| Crystal | Symmetry | System | Functional | Remark | Result | lab value |
|---|---|---|---|---|---|---|
| orthorhombic hafnium titanium vanadium oxide (HfTiV$_{2}$O$_{8}$) | C222 | - | DFT (PBE) | doubtful: it includes the strain energy of another functional's geometry | TiVO$_{4}$–HfVO$_{4}$ mixing energy (I$\bar{4}$m2 endmembers as reference) 0.625 meV atom⁻¹ | - |
| trigonal SnGe$_{2}$Se$_{2}$Te (11$\bar{2}$0) surface | P3m1 | thickness t = 4.2 Å | optB88-vdW | - | electron affinity (EA) 4.08 eV | - |
| boron nitride | - | 2D form | r2SCAN meta-GGA | - | a 2.500 Å; separation of the outermost nuclei along the surface normal 0.000 Å | - |
| HfTiSi2 | Pmn21 | (100) surface, 7.4 Å film | AM05 | - | workfunction 3.73 eV | - |
| monoclinic ordered Si$_{0.5}$Ge$_{0.5}$O$_{2}$ | P2$_{1}$/c | - | DFT (PBE) | - | ρ$_{calc}$ 5.526 g/cm³; mean nearest-neighbour (NN) spacing 1.829 Å; a 4.633 Å; lattice parameter b 4.612 Å; c 4.636 Å; ∠(a, c) of the conventional cell 92.31 degrees | - |
| Ba2AlSb | Amm2 | (010) surface, 5.2 Å film | PBE+D3(BJ) | - | electron affinity (EA) 2.09 eV | - |
| Ti2NbN3 | Immm | - | PET-OMat-S (machine-learned potential) | - | lowest optical-branch frequency at the BZ center (negative for an imaginary mode) 91.63 cm^-1 | - |
| BC8 tin (110) surface | - | 11.2 Å thick hydrogen-passivated film | DFT (PBEsol) | - | workfunction 4.38 eV | - |
| tetragonal strontium cadmium silicide (SrCdSi$_{3}$) | I4mm | (100)-oriented surface, thickness t = 7.0 Å | r²SCAN+D4 | doubtful | N(E) within ~0.2 eV of E$_{F}$ 0.340 states/eV per atom | - |
| monoclinic H$_{4}$FeMnO$_{4}$ | P2/m | Cu$_\text{Mn}$ center, 1 in every 4 substituted | DFT-LDA | not the ground state; doubtful: it includes the strain energy of another functional's geometry | substitution energy E$_{sub}$ 0.80 eV | - |
| monoclinic Ni$_{4}$Pt$_{2}$GeSi$_{5}$ | Pm | - | SevenNet-0 (machine-learned potential) | - | bulk modulus B 152 GPa | - |
| rock-salt gallium(III) nitride (001) surface | - | thickness t = 8.4 Å | r2SCAN meta-GGA | - | ionization potential (IP) 4.79 eV | GaN (P63mc): ionisation energy 7.5 eV (p-type; sum of electron affinity and band gap) |
| Au | Im-3m | - | r2SCAN meta-GGA | - | mean atomic volume 17.7 A^3/atom | Au (Fm-3m): volume 16.96 Å³/atom (diffraction) |
| IrSi | P213 | Zn substituting for Ir, 1 in 16 | DFT (PBEsol) | - | a 4.742 Å; avg. dopant–NN distance (13 neighbors) 2.736 Å; ΔV/V (per-atom volumes) 0.845 % | - |
| monoclinic aluminium carbide | C2/m | Pb$_\text{Al}$ center (site 1 of 2), 1-in-16 doping, with +1.2% equibiaxial strain parallel to (11$\bar{2}$0) | DFT (PBE) | - | a 5.879 Å; lattice parameter b 3.420 Å; c 8.698 Å; avg. dopant–NN distance (4 neighbors) 2.231 Å; ΔV/V (per-atom volumes) 2.312 % | - |
| monoclinic diantimony pentoxide | C2/c | Ti$_\text{Sb}$ center, 1 in every 8 substituted | DFT (PBE) | - | calculated largest gap near E$_{F}$ 0.973 eV; calculated E$_{gap}$ (HOMO-LUMO) 0.000 eV | Sb2O5 (phase not stated): band gap 3.0 eV (anodic passive film on the metal) |